DFT-LDA predicts that monoclinic ordered Y3Sc0.5Ga0.5N4 (P2/m) (remark: doubtful: the gap is so narrow that the bands may be inverted) has a hole eff. mass (directional harmonic avg.) of 0.368 mₑ.
HISS gives C18H10Se4 (P-1) a CBM effective mass of 0.62 mₑ.
GGA-PBEsol predicts that Ga6NP5 (P3m1) (+1% biaxial strain in the (0001) plane, other dimensions held) has an E_strain of 2.072 meV per atom and an average in-plane stress (σ_xx + σ_yy)/2 (tensile > 0) of 2.119 GPa.
PET-OMat-S (machine-learned potential) predicts that orthorhombic strontium magnesium selenide Sr2MgSe3 (Immm) (remark: without LO-TO splitting) has an ω_max(Γ) of 202 cm^-1.
r2SCAN meta-GGA gives monoclinic Ga4N3F3 (Cm) a lattice parameter a of 12.46 Å, a cell length b of 3.192 Å, a c lattice constant of 5.692 Å, a crystal density of 5.629 g cm⁻³, a mean distance to the closest neighbouring atom of 1.928 Å and an interaxial angle β in the conventional cell of 99.88 °.
HSE06 hybrid DFT gives orthorhombic lead magnesium mercury telluride Pb3MgHg2Te6 (Cmmm) a density of states within about 0.4 eV of the Fermi energy of 0.262 states/eV per atom.
r2SCAN+rVV10 predicts that NiAs-type IrSn (P63/mmc) has a cell volume per atom of 19 Å³/atom. When it is measured, the volume is 19.05 Å³/atom (diffraction).
HSE06 hybrid DFT predicts that hexagonal intermetallic W3Co2Al3 (P-62m) (-2.4% isotropic strain within the (11-20) plane) has a density of states within about 0.2 eV of the Fermi energy of 0.438 states/eV per atom, an E_strain of 14.81 meV per atom and an average in-plane stress (σ_xx + σ_yy)/2 (tensile > 0) of -6.653 GPa.
r2SCAN meta-GGA predicts that rhombohedral barium calcium bismuth bromide BaCaBiBr (R-3m) (under uniaxial strain of -4.5% in the [1-100] direction) has a cell volume per atom of 39 Å³/atom.
GGA-PBEsol predicts that K2In2S3Te (C2) has a minimum optical phonon frequency ω_min at the Γ point (imaginary modes negative) of 41.08 cm^-1, a one-third of the trace of the high-frequency dielectric tensor of 4.999 and a n_∞ (orientational average) of 2.236.
GGA-PBEsol gives tetragonal intermetallic MgPd5Cd2 (I4/mmm) (with the lattice vectors of MgPd5Zn2) a density of states within about 0.2 eV of the Fermi energy of 0.193 states/eV per atom, a shear modulus (VRH average) of 62.66 GPa, a Young's modulus E in the Hill approximation of 172.2 GPa, a stiffness matrix element C11 of 320.6 GPa, a stiffness matrix element C12 of 139.7 GPa and a stiffness matrix element C13 of 220.8 GPa.
r2SCAN meta-GGA gives orthorhombic iron cobalt germanide FeCo3Ge (Cmcm) (at p = 4 GPa) a lattice parameter a of 3.976 Å, a cell length b of 14.20 Å, a c lattice constant of 3.980 Å, a crystal density of 9.025 g cm⁻³, a mean distance to the closest neighbouring atom of 2.430 Å and a shortest Ge–neighbor distance in the first coordination shell of 2.437 Å.
r2SCAN+rVV10 gives tetragonal ordered Cs1.5Rb0.5Se (P-4m2) a CBM effective mass of 0.34 mₑ.
GGA-PBEsol gives cubic CoPO (P2_13) a stiffness matrix element C44 of 83.37 GPa, a Voigt-Reuss-Hill Poisson ratio ν_VRH of 0.259, a polycrystalline P-wave velocity of 7.723 km/s, a polycrystalline shear wave velocity of 4.408 km/s and a Debye temperature from elastic constants of 672.4 K.
PET-OMat-S (machine-learned potential) gives tetragonal intermetallic Fe4Rh (I4/m) a cell volume per atom of 12 Å³/atom.
AM05 predicts that MnPdN2 (I-42d) has a density of states within about 0.2 eV of the Fermi energy of 0.790 states/eV per atom.